| crystal | symmetry | case | theory | volume [Å³/atom] | lab value |
|---|---|---|---|---|---|
| Al4Ni5Ti | P4/mmm | - | MACE-MPA-0 (machine-learned potential) | 12.3 | - |
| As2Ge | Pa-3 | - | MS-PBEl | 20.9 | - |
| In2Se4Zn | P-42m | (001) plane strained biaxially by +1% | r2SCAN+D4 | 27.2 | unstrained In2Se4Zn (I-4): volume 26.60 Å³/atom (diffraction) |
| AuTa2 | Fmmm | - | hybrid DFT (HSE06) | 17.6 | - |
| Zr2TiTe2 | Cmcm | - | r2SCAN+D3(BJ)-ATM | 24.6 | - |
| Nb2PdSe6 | C2/m | - | r2SCAN+rVV10 | 22.2 | - |
| AlCu2Mg8Zn | P422 | +1% [001] uniaxial strain | DFT (PBEsol) | 18.9 | - |
| Cr5W3 | P4/mmm | - | MACE-MPA-0 (machine-learned potential) | 13.5 | - |
| NbPdSi | P63/mmc | - | hybrid DFT (HSE06) | 15.1 | - |
| thortveitite-type O7Si2Y2 | - | - | DFT (r2SCAN) | 13.0 | volume 12.92 Å³/atom (280 K, diffraction) |
| VPd | P4/mmm | - | DFT (LDA) | 13.3 | - |
| SrPdH6 | R-3m | -1.5% uniaxial strain along [0001] | MACE-MPA-0 (machine-learned potential) | 10.3 | - |
| ordered PbGe0.5Sn0.5 | R-3m | - | DFT (r2SCAN) | 35.3 | - |
| BiNbO4 | Pbcn | - | r2SCAN+D3(BJ) | 14.0 | BiNbO4 (P-1): volume 13.55 Å³/atom (diffraction) |
| MoPtRh | I4mm | - | DFT (PBEsol) | 14.5 | - |
| PbSn4 | I4/m | - | PBEsol+D3(BJ) | 26.0 | - |
| InN4ScY2 | Cmmm | -3% [010] uniaxial strain | SevenNet-l3i5 (machine-learned potential) | 13.6 | - |
| CoCrCu2O4 | C2/m | (001) plane strained biaxially by +2.4% | DFT (PBEsol) | 10.4 | - |
| Mg3Pd6TiZr2 | Immm | - | EAM (force field) | 17.9 | - |
| AlMoO4 | Cmmm | - | DFT (LDA) | 9.6 | - |
| AlTa4 | I4/m | - | r2SCAN+D3(BJ) | 17.6 | - |
| Au2BiCa2Sb | P-4m2 | - | r2SCAN-L | 27.0 | - |
| CsNa2P | Pmmn | - | PBEsol+D3(BJ) | 28.9 | - |
| CeFeGe3 | I4mm | -1% [001] uniaxial strain | CHGNet 0.3.0 (machine-learned potential) | 18.2 | - |
| Cd5MgS6 | Cm | - | DFT (PBEsol) | 24.3 | - |
| MoO4Sr | C2/c | - | DFT (r2SCAN) | 14.5 | MoO4Sr (I41/a): volume 14.71 Å³/atom (diffraction) |
| AsAuCa | P-6m2 | - | optB88-vdW | 23.0 | - |
| ordered ZnSe0.6Te0.4 | R3m | - | DFT (r2SCAN) | 25.0 | - |
| TiNb2 | P63/mmc | - | MS-PBEl | 17.7 | - |
| ordered Mg0.5Cd0.5S | P-4m2 | - | DFT (r2SCAN) | 24.0 | - |
| MnNb2O6 | C2/m | - | CHGNet 0.3.0 (machine-learned potential) | 13.2 | MnNb2O6 (Pbcn): volume 11.73 Å³/atom (diffraction) |
| Mo4NbW | P-3m1 | - | DFT (PBEsol) | 15.7 | - |